Simulation summary

| compound | symmetry | case | method | remark | result | experiment |
|---|---|---|---|---|---|---|
| CsHBr2 | Pnma | - | HSE06 | - | calculated least direct gap 5.83 eV | - |
| K2GeO3 | Cmc21 | - | r²SCAN | - | calculated least direct gap 3.89 eV | - |
| CsBiTa2O7 | Pmc21 | - | HSE06 | - | calculated least direct gap 4.79 eV; calculated band gap with spin-orbit coupling 4.65 eV; density 7.80 g/cm³; energy above competing phases 20 meV/atom | - |
| Bi2O2S | Pnnm | - | HSE06 | - | calculated least direct gap 2.04 eV | - |
| LiWO3(OH)·H2O | P21 | - | HSE06 | - | calculated least direct gap 3.74 eV | - |
| Pr4Sc5Rh7O24 | P21/c | - | HSE06 | 4f levels left out | calculated least direct gap 2.51 eV | - |
| Cs2Cd3Te4 | Ibam | - | HSE06 | - | calculated least direct gap 2.45 eV | band gap 2.45 eV (direct) |
| alpha-NaMnO2 | C2/m | - | r2SCAN+U | - | calculated least direct gap 2.24 eV | - |
| Ba2ZnP2 | Ibam | - | r²SCAN | - | calculated least direct gap 1.07 eV | - |
| Na2SrSbH | Pmma | - | HSE06 | - | calculated least direct gap 1.72 eV; calculated band gap with spin-orbit coupling 0.85 eV | - |
| K5BiWO4 | C2 | treated as non-magnetic | r²SCAN | - | calculated least direct gap 1.03 eV | - |
| RbPd2Se3 | P-3m1 | - | HSE06 | - | calculated least direct gap 1.35 eV | - |
| LiSnP | R3m | - | HSE06 | - | calculated least direct gap 2.11 eV | - |
| Sr2SnSe4 | Ama2 | - | HSE06 | - | calculated least direct gap 2.46 eV | - |
| ZrOSe | P213 | - | HSE06 | - | calculated least direct gap 3.62 eV | - |
| AgGaSe2 | P-4m2 | - | HSE06 | - | calculated least direct gap 0.89 eV; density 5.55 g/cm³; energy above competing phases 34 meV/atom | AgGaSe2 (I-42d): band gap 1.83 eV; AgGaSe2 (chalcopyrite, I-42d): density 5.84 g/cm³ (X-ray) |
| KCuS | Pnma | - | HSE06 | - | calculated least direct gap 3.00 eV; density 2.31 g/cm³ | - |
| SiCH2Br2 | Cc | - | HSE06 | - | calculated least direct gap 6.02 eV | - |
| BiI2Br | C2/m | - | HSE06 | - | calculated least direct gap 2.48 eV | - |
| NH4Cl3 | P-42m | - | HSE06 | - | calculated least direct gap 3.14 eV | - |
| SnS2 | R-3m | - | HSE06 | - | calculated least direct gap 2.50 eV | SnS2 (CdI2 type (C6), P-3m1): smallest direct gap 2.88 eV (direct transition, optical absorption) |
| CsK2As | Fm-3m | - | r2SCAN+rVV10 | - | calculated least direct gap 1.62 eV | - |
| PtGeTe | P213 | - | r²SCAN | - | calculated least direct gap 0.73 eV | - |
| AsPO4 | P21 | - | r²SCAN | - | calculated least direct gap 4.95 eV | - |
| Li2GeO3 | Cmc21 | - | HSE06 | - | calculated least direct gap 5.73 eV | optical gap 6.0 eV |
| α-AgVO3 | - | - | HSE06 | - | calculated least direct gap 3.36 eV | - |
| Ca2BeAs2 | Ibam | - | r²SCAN | - | calculated least direct gap 1.29 eV | - |
| LaBi3O4S2 | P21 | - | HSE06 | - | calculated least direct gap 2.95 eV | - |
| TlCuTiTe3 | P21/m | - | HSE06 | - | calculated least direct gap 0.62 eV | - |
| ScAlF6 | R-3 | - | HSE06 | - | calculated least direct gap 9.41 eV | - |
| ScBr3 | P63/mmc | - | HSE06+D3 | - | calculated least direct gap 3.13 eV; density 3.55 g/cm³; energy above competing phases 131 meV/atom | ScBr3 (R-3): optical gap 3.5 eV (p to d band edge, approximate, optical absorption), density 3.93 g/cm³ |
| Cs2CuCl7 | I4/mmm | - | HSE06 | - | calculated least direct gap 1.77 eV | - |